Simulation summary

## orthorhombic KAuS (Cmcm)
r²SCAN+rVV10 results
average volume per atom: 26 Å3/atom
lab value: volume 26.89 Å³/atom (diffraction)

## orthorhombic La3ThSi8 (C222)
r2SCAN meta-GGA results
average volume per atom: 21 Å3/atom

## monoclinic Mo3Te2Se4 (C2/c)
r²SCAN+rVV10 results
average volume per atom: 23 Å3/atom

## CaPtIr2O6 (Cmmm)
r2SCAN meta-GGA results
average volume per atom: 12 Å3/atom

## YAu2Si2 (P4/nmm)
r2SCAN meta-GGA results
average volume per atom: 19 Å3/atom

## delafossite CuCoO2
r²SCAN+U+rVV10 results
average volume per atom: 10 Å3/atom
lab value: volume 10.05 Å³/atom (diffraction)

## monoclinic Ag5Ni2V3O12 (C2)
r²SCAN+U results
average volume per atom: 14 Å3/atom

## rhombohedral ScSnS2 (R-3m)
r²SCAN+rVV10 results
average volume per atom: 24 Å3/atom